Sr2MnZnO2Te2 (space group Cm) was studied in HLE17, where its largest on-site spin moment equals 4.377 μ_B.

Within HSE06 hybrid DFT, MoN2F4 (space group P-1) (under uniaxial strain of +0.8% in the [100] direction) is found to have a largest on-site spin moment of 1.215 μ_B.

NaFeO3 (space group R-3) was studied in PBEsol+SOC, where its largest on-site spin moment equals 2.097 μ_B and its largest magnitude of the atomic orbital moment μL equals 0.001 μ_B.

Ni4SnSiO8 (space group F-43m) was studied in r2SCAN meta-GGA, where its largest on-site spin moment equals 1.670 μ_B.

Ni2SiO4 spinel (-1.5% biaxial strain parallel to (111)) was studied in TASK, where its largest on-site spin moment equals 1.674 μ_B. Experiment gives unstrained Ni2SiO4 (Pnma) an ordered moment of 2.08 μB (for Ni, 2 K, neutron powder diffraction).

Within SCAN, CuB2O4 (space group C2/c) (remark: not the ground state) is found to have a largest on-site spin moment of 0.731 μ_B.

Within r2SCANh, CsOsF6 (space group R-3) is found to have a largest on-site spin moment of 1.709 μ_B.

VGaF6 (space group R-3) (+1.5% biaxial strain in the (0001) plane) was studied in DFT-LDA (remark: doubtful: it relaxed to a cell whose proportions differ from the given one's by over 8%), where its largest on-site spin moment equals 1.799 μ_B, its strain energy equals 1.206 meV atom⁻¹ and its average in-plane stress (tensile positive) equals 1.108 GPa.

Within r2SCAN0, MoVTe4 (space group P-6m2) is found to have a largest on-site spin moment of 1.758 μ_B.

NiZrO3 (space group R-3) (+1.5% biaxial strain parallel to (10-10)) was studied in TASK, where its largest on-site spin moment equals 1.710 μ_B.

Within r2SCAN meta-GGA, Mg3Mn3Se4Te2 (space group P3m1) (+2% biaxial strain parallel to (0001)) (remark: not the ground state) is found to have a largest on-site spin moment of 4.551 μ_B, a strain energy of 5.458 meV atom⁻¹ and an average in-plane stress (tensile positive) of 1.534 GPa.

Within r2SCAN+rVV10, KRbCrH5 (space group Pmmm) (remark: not the ground state) is found to have a largest on-site spin moment of 2.338 μ_B.